First-principles data

Formula, Symmetry, Functional, Volume per atom [Å³/atom], measured
CoRbH3, P6_3/mmc, r²SCAN, 14, -
InRu6Y12, Im-3, r²SCAN, 25, -
SnCaI, R-3m, r2SCAN+rVV10, 35, -
Sn3GaSc2, I4_1/amd, r²SCAN, 22, -
FrLiCm2O4, Cmcm, r²SCAN, 17, -
NpIn2KCl6, R3, r2SCAN+rVV10, 32, -
UAg3I2Cl6, C2/m, r2SCAN+U, 30, -
RbTlI2, P4/mmm, r2SCAN+rVV10, 39, -
NbZr2HfN, P4/mmm, r²SCAN, 18, -
C13H11ClN2O2, P-1, r2SCAN+rVV10, 10, -
ZrHg3, Pm-3m, r²SCAN, 21, volume 20.79 Å³/atom (diffraction)
NpFrBr6, R-3m, r2SCAN+U, 40, -